Simulation summary

crystal & space group & method & remark & result & measured \\
\hline
γ-Ge$_{3}$N$_{4}$ & - & PBE & - & formation energy 0.1 eV per atom & Ge3N4 (phase not stated): formation enthalpy -15.1 kcal/mol (298 K) \\
tetragonal Zr$_{2}$Co intermetallic & I4/mcm, No. 140 & vdW-DF3-opt2 & - & lattice constant a 6.280 Å; lattice constant c 5.458 Å & a = 6.366, c = 5.477 Å (tetragonal, X-ray diffraction) \\
orthorhombic samarium scandium oxide (SmScO$_{3}$) & Pnma, No. 62 & RPBE & of the electrons alone, at long wavelengths & refractive index 2.19; birefringence 0.0635 & SmScO3 (Pnma): refractive index 2.07 (film, ellipsometry at 400 nm) \\
Sc5Pb3 & P63/mcm & B3LYP & - & magnetic moment 0.0 μB per atom & - \\